Computed values

With r2SCAN+rVV10, we obtain for TiWS3Se [P3m1] (remark: doubtful) a DOS within ~0.2 eV of E_F of 0.118 states/eV per atom.

With SevenNet-0 (machine-learned potential), we obtain for Cd4SnSiO8 [P2/m] a volume per atom of 12.3 A^3/atom.

With LDA, we obtain for chromium mononitride (CrN) [P-6m2] (lattice fixed to that of WN) a theoretical electronic band gap of 0.00 eV.

With GFN1-xTB (tight binding), we obtain for Ga5P3As2 [R3m] (remark: without LO-TO splitting) a highest optical phonon frequency at Γ of 336 cm⁻¹.

Calculations on HfZr2NbO8 [Pmm2] with PBE yield a volume per atom of 11.3 A^3/atom.

Calculations on Fe5Co3 [Cmmm] with LAK yield a theoretical electronic band gap of 0.00 eV.

With PBE, we obtain for Ta3W2Ru5 [P2/m] (-2% biaxial strain in the (001) plane) a lattice constant a of 6.828 angstrom, a lattice parameter b of 2.941 angstrom, a lattice parameter c of 7.719 angstrom, a mass density of 15.31 g/cm^3, a mean NN distance of 2.640 angstrom and a distance from ruthenium to the closest atom in its first coordination shell of 2.608 angstrom.

Calculations on boron monophosphide (BP) [P-6m2] with rev-vdW-DF2 yield a formation energy of -0.02 eV atom⁻¹. Measurements on BP (F-43m) find a formation enthalpy of -0.5984 eV/atom (298 K, fluorine combustion calorimetry).

With r2SCAN, we obtain for a two-dimensional (2D) nanosheet of zirconium tin sulfide (ZrSnS4) an ionization potential of 6.86 eV.

With LDA, we obtain for magnesium cadmium telluride (MgCd3Te4) [P3m1] a volume per atom of 33.0 A^3/atom.

Calculations on lutetium yttrium nitride (LuYN2) [P-6m2] (under 5 GPa) with PBEsol yield a theoretical minimum direct energy gap of 0.743 eV.

With PBEsol, we obtain for intermetallic Au2Al [P6_3/mmc] a DOS within ~0.2 eV of E_F of 0.228 states/eV per atom.

With LDA, we obtain for a sheet of GeSe (+2% uniaxial strain in its plane, at right angles to a shortest lattice vector) an electron affinity χ of 3.68 eV.

Calculations on a sheet of TaWSe4 with PBEsol yield a lattice constant a of 3.353 angstrom, a lattice parameter b of 5.813 angstrom, a mean NN distance of 2.541 angstrom and an out-of-plane distance between the outermost atoms of 3.381 angstrom.

Calculations on gallium aluminum phosphide (GaAlP2) [R3m] with PBE yield a mass density of 3.157 g/cm^3, a mean NN distance of 2.382 angstrom, a lattice constant a of 3.894 angstrom, a lattice parameter c of 19.07 angstrom and an average distance from the P site to its 4 nearest neighbors of 2.384 angstrom.

With PBEsol, we obtain for manganese gold silicide (Mn2AuSi) [P4/mmm] a volume per atom of 13.0 A^3/atom.